Simulation summary

crystal; symmetry; system; functional; remark; result; lab value
ScSe3(100) surface; P21/m, monoclinic; -; r²SCAN+rVV10; -; E_surf 0.31 J/m^2; -
Hf3SiO8; I-42m; (112) surface; DFT (r2SCAN); -; E_surf 1.66 J/m^2; -
TiHfB4(10-12) surface; P6/mmm, hexagonal; -; DFT (r2SCAN); -; "E_ad of H using r²SCAN -1.00 eV; E_ad of N using r²SCAN -1.87 eV; hydrogen adsorption energy minus nitrogen adsorption energy with the r2SCAN meta-GGA functional 0.87 eV"; -
Sr4Ti3O10; I4/mmm; interstitial Sc; DFT (r2SCAN); -; "change in cell volume induced by one extra scandium atom 18.4 Å3; total magnetic moment of the cell with one extra Sc atom relative to the pristine cell 2.11 Bohr magnetons"; -
BaS3 (barium trisulfide); P-421m, tetragonal; -; hybrid DFT (HSE06); -; "calculated E_g (direct) 2.47 eV; calculated band gap including spin-orbit coupling 2.45 eV"; BaS3 (P-421m): optical gap = 2.6 eV (give or take 0.1, at room temperature, from a Tauc plot of transmittance, on a polycrystalline film), band gap = 2.51 eV (nanostructure, diffuse reflectance)
Bi16TiMg7Ca16; P1, triclinic; -; r²SCAN+rVV10; -; atomic volume 30.9 Å^3/atom; -
ZrLu2O5; Cmcm, orthorhombic; -; an estimate of Ce³⁺'s light (r²SCAN+U ΔSCF and a learned potential's force constants, scaled to measurement); -; est. Ce(III) 5d-to-4f transition energy in emission 2.70 eV; -
GaCo4Fe7(001) surface; P-1, triclinic; -; DFT (r2SCAN); -; E_ad of O using r²SCAN -0.836 eV; -
InDy2Se; Cmcm, orthorhombic; -; hybrid DFT (HSE06); 4f levels left out; calculated band-gap energy 0.00 eV; -
B6As (boron subarsenide); R-3m, rhombohedral; -; r²SCAN+rVV10, quasi-harmonic to first order; -; "r²SCAN orientation-averaged coefficient of linear thermal expansion at 300 K 3.2 ppm/°C; mean linear CTE (300–1000 K, r2SCAN) 5.5 ppm/°C; mode-averaged Grüneisen parameter at 300 K calculated with the r²SCAN functional 0.80; (∂P/∂T)_V at 300 K (r2SCAN) 1.76 MPa/K"; linear thermal expansion coefficient = 5.1 10⁻⁶/K (298 to 1280 K, synchrotron X-ray powder diffraction)
Gd3SnO; Pm-3m; -; r²SCAN+rVV10; -; "maximum magnetic moment on an individual atom 7.11 Bohr magnetons; μ_0M 0.00 T; spin polarization ratio at the Fermi energy (absolute value) 0.00 %; magnetic energy difference ΔE = E_other − E_FM (lowest-energy other order) -21 meV per magnetic atom"; -
Mn2SnCl6; P-31m; -; r²SCAN+U+rVV10; -; "shear modulus 14 GPa; elastic modulus 38 GPa"; -
AuSc2(210) surface; Pnma, orthorhombic; -; DFT (PBEsol); -; E_surf 1.47 J/m^2; -
YbAu2In; Fm-3m; -; DFT (PBEsol); -; net magnetization 0.00 μ_B/atom; -
SnMg2GeP4; I-4, tetragonal; start: r²SCAN; G₀W₀@r²SCAN; -; "minimum over k of E_c(k) − E_v(k) in r2SCAN-based G0W0 2.46 eV; energy difference between the lowest direct and fundamental quasiparticle gaps (G₀W₀, r²SCAN starting point) 0.00 eV"; -
Ga3RhY4; Pmm2, orthorhombic; -; DFT (r2SCAN); -; bulk modulus K 75 GPa; -
In2HgCu2S5; Cm, monoclinic; -; r²SCAN+rVV10; -; "mass density 5.46 g cm⁻³; energy above the lowest-energy combination of other phases 15 meV atom⁻¹; cohesive energy E_c 3.51 eV/atom"; -
Hf3ZrN2; C2/m; -; DFT (PBEsol); -; "shear modulus 79 GPa; elastic modulus 205 GPa"; -
AuO; C2/m; interstitial F; the study of a defect (r²SCAN+rVV10, against HSE06's band edges); -; "E_form (mid-gap Fermi level, growth conditions favoring the defect) 0.87 eV; energy to form the interstitial from its elemental reservoir at a mid-gap Fermi level -0.80 eV"; -
Mo2RuSe4; P-1, triclinic; -; DFT (r2SCAN); -; r2SCAN high-frequency relative permittivity 15.59; -
Mo7RuSc16O48; Fmmm, orthorhombic; -; DFT (r2SCAN); -; atomic volume 11.7 Å^3/atom; -
bcc Fe; Im-3m; (110) surface; RPBE; -; "RPBE adsorption energy of O -0.72 eV; RPBE adsorption energy of C 1.26 eV; RPBE adsorption energy difference E_ads(C) − E_ads(O) 1.97 eV"; -
RhIn7Cu8Se8S8(24-1) surface; C2, monoclinic; -; DFT (r2SCAN); -; E_surf 0.49 J/m^2; -
CdMg4Te5; P3m1, trigonal; germanium atom occupying a tellurium lattice site; r²SCAN+rVV10, against HSE06's band edges; -; "donor CTL below the CB minimum 1.87 eV; energy of the defect's acceptor level (E_VBM = 0) 1.09 eV; ionisation energy of the defect's deepest level with respect to the closer band edge 1.09 eV"; -
AgYTe2; P-421m, tetragonal; -; r²SCAN+rVV10; -; atomic volume 29.3 Å^3/atom; -
SnCdK2O4; C2, monoclinic; -; r²SCAN+rVV10; -; bulk modulus K 43 GPa; -
TaTi2C2; C2/m, monoclinic; -; DFT (r2SCAN); -; ΔE_f -0.80 eV/atom; -
PSe2; C2, monoclinic; -; optB86b-vdW; -; "sliding barrier ΔE_slide 4.39 meV/Å^2; sliding energy barrier (higher value if there are two interlayer gaps) 4.39 meV/Å^2"; -
L10 PtV(100) surface; -; -; DFT (r2SCAN); -; E_surf 2.60 J/m^2; -
Li2Cr2O7 (lithium dichromate); C2/c, monoclinic; -; DD-r²SCANH; -; DD-r²SCANH direct–fundamental gap difference E_g,dir − E_g 0.09 eV; -
ZnCd2Te3; Cc, monoclinic; -; HSE06 with spin-orbit coupling; -; "HSE06 band gap including spin-orbit coupling 1.46 eV; spin splitting at the top of the valence band with the HSE06 hybrid functional 0.000 meV; linear-in-k spin-splitting parameter of the valence band edge from HSE06 0.04 eV Å; relative weight of the Rashba component in the HSE06 valence-band-edge spin texture 0.00 %; CBM spin splitting (HSE06) 0.000 meV; linear spin-splitting coefficient at the conduction band minimum (HSE06) 0.01 eV Å"; -
CdMg4Se5; P3m1, trigonal; sodium atom occupying a cadmium lattice site; r²SCAN+rVV10, against HSE06's band edges; -; "energy of the defect's acceptor level (E_VBM = 0) 0.59 eV; ionisation energy of the defect's deepest level with respect to the closer band edge 0.59 eV; defect PL peak position 1.14 eV; classical carrier capture barrier ΔE_b 0.36 eV"; -